Computed values

Compound & Symmetry & Case & Method & Remark & Result & experiment \\
\hline
SnLi₂I₄ & P-1 & atomic ordering with C2/m symmetry & PET-OMAD-S+D3(BJ) (machine-learned potential) & - & volume 30.1 A^3/atom & - \\
C16H4Cl4N4 & P-1 & - & r2SCAN+D3(BJ) & - & volume 12.5 A^3/atom & volume 12.89 Å³/atom (296 K, diffraction) \\
Co₂FeHf₃ & P-3m1 & - & PBEsol & - & magnetic moment per atom 0.32 μB per atom & - \\
Ni₂Pt₃Pd₂ & I4mm & - & r2SCAN & - & calculated energy gap 0.00 eV & - \\
Ir₃Ru & Pm-3m & - & vdW-DF & doubtful & average band velocity magnitude at EF 6.105 10⁵ m/s & - \\
U₂N₂Te & I4/mmm & sheared by +5.4% between the [100] and [001] axes & r2SCAN & - & calculated energy gap 0.00 eV & - \\
MgAgCuSiSe₂Te₂ & C2 & - & r2SCAN & - & calculated energy gap 0.85 eV & - \\
TaNTe & P4/nmm & - & rVV10 & - & volume 19.6 A^3/atom & - \\
CoMg₅S₆ & C2/m & - & TASK & - & maximum spin magnetic moment on a single atom 2.560 Bohr magnetons & - \\
CoAsO₄ & Pnc2 & - & r2SCAN+rVV10 & - & Debye temperature from elastic wave velocities 827.5 K & - \\
Al₁₂Mo & Im-3 & - & revTPSS & - & volume 16.4 A^3/atom & - \\
Sn2PtS6 & - & sheet & HSEsol & - & calculated direct band gap 2.751 eV & - \\
Bi₂ZnK₂Rb₂ & R-3m & - & PET-OMat-S (machine-learned potential) & without LO-TO splitting & highest-frequency Γ mode without LO–TO splitting 237 1/cm & - \\
CrMo₆Ta & Cm & - & HSE12s & - & calculated energy gap 0.00 eV & - \\
HfSeTe & P3m1 & - & LDA & - & calculated energy gap 0.00 eV & - \\
Mo₂WTaSe₈ & P-6m2 & ε_biax = +1.5% in the (0001) plane & r2SCAN+rVV10 & - & unit-cell edge length a 3.397 Å; length of lattice vector c 25.96 Å; ρ 7.605 g/cm3; mean nearest-neighbour distance 2.559 Å; shortest Mo–X distance (X in the first shell) 2.550 Å; maximum first-shell bond length around molybdenum 2.551 Å & - \\
AlZnSbSe & R3m & lattice parameters set to CdAlSbSe values & HLE17 & - & calculated direct band gap 0.665 eV & - \\
TiV3Rh12 & Im-3m & - & r2SCAN & - & ρ 10.95 g/cm3; mean nearest-neighbour distance 2.664 Å; unit-cell edge length a 7.580 Å; mean distance between the titanium site and the 12 closest atoms 2.699 Å & - \\
Cu₂CeLa₃O₈ & Amm2 & pressure: 4 GPa & BEEF-vdW & - & spin polarization P close to the Fermi level 18.49 %; maximum spin magnetic moment on a single atom 0.170 Bohr magnetons & - \\
NiPtMn₂N & P4/mmm & pressure: 10 GPa & TM & - & calculated energy gap 0.00 eV & - \\
Gd₂BaS₃ & C2/m & lattice parameters set to BaGd₂Se₃ values & HSE06 & - & magnetic moment per atom 0.00 μB per atom & - \\
ordered YGa₂Sc₀.₅Al₀.₅N₄ & Amm2 & under uniaxial strain of -1% in the [001] direction & PET-OMAD-S (machine-learned potential) & - & volume 13.0 A^3/atom & - \\
MnK₂CsSe₄ & I-42m & 120° spin spiral & B1WC & - & calculated energy gap 1.74 eV & - \\
CdAg₂SiS₃Te & Cm & ε_biax = +2.4% in the (001) plane & r2SCAN & - & harmonic mean of the directional hole effective masses 0.789 m_0; strain energy Es 4.306 meV/atom; mean in-plane stress σ∥ (positive = tensile) 1.201 GPa & - \\